Within DFT-LDA, cubic PbHfO3 (Pm-3m) (started as Pmmm) is found to have a formation energy from the elements of -2.79 eV/atom.

Within DFT (PBE), hcp manganese is found to have a density of 8.526 g/cm³, an average nearest-neighbor distance ⟨d<sub>NN</sub>⟩ of 2.467 Å, an a of 2.480 Å, a cell length c of 4.019 Å and a mean distance between the manganese site and the 12 closest atoms of 2.473 Å. Measurements on Mn (α, complex cubic, I-43m) find a density of 7.4 g/cm³.

Within DFT-LDA, InGaS2 (Pmn21) is found to have a computed minimum direct energy gap of 1.579 eV.

Within DFT (PBEsol), MnCoSn<sub>2</sub>O<sub>6</sub> (R3) is found to have a density of states within about 0.2 eV of the Fermi energy of 0.613 states/eV per atom, a degree of spin polarisation around E<sub>F</sub> of 96.97 % and a largest local spin magnetic moment μ<sub>spin</sub> of 4.222 μB.

Pd<sub>2</sub>Pt<sub>3</sub>Ni<sub>3</sub> (Pmmm) was studied in DFT (PBEsol), where its formation energy from the elements equals -0.03 eV/atom.

Within DFT (PBEsol), MnTe<sub>2</sub> (manganese ditelluride) (Pa-3) is found to have an average nearest-neighbor distance ⟨d<sub>NN</sub>⟩ of 2.687 Å, an a of 6.530 Å and a mean distance between the tellurium site and the 4 closest atoms of 2.790 Å.

Within DFT-LDA, stishovite (silica) (P4<sub>2</sub>/mnm) is found to have a volume of 7.7 A^3/atom. Measurements on it find a volume of 7.77 Å³/atom (diffraction).

Within GW (G0W0@PBE), Al<sub>3</sub>P<sub>2</sub>As (Imm2) (+2.4% (001) biaxial strain, out-of-plane dimension fixed) is found to have a computed band gap E<sub>g</sub> of 2.13 eV.